{"compound": "TaW2MoC4", "space_group": "Amm2", "method": "PET-OMat-S (machine-learned potential)", "cell volume per atom [Å^3/atom]": 10.8}
{"compound": "Al", "space_group": "I-43d", "method": "PBEsol", "cell volume per atom [Å^3/atom]": 17.4, "measured": "Al (Fm-3m): volume = 16.60 Å³/atom (diffraction)"}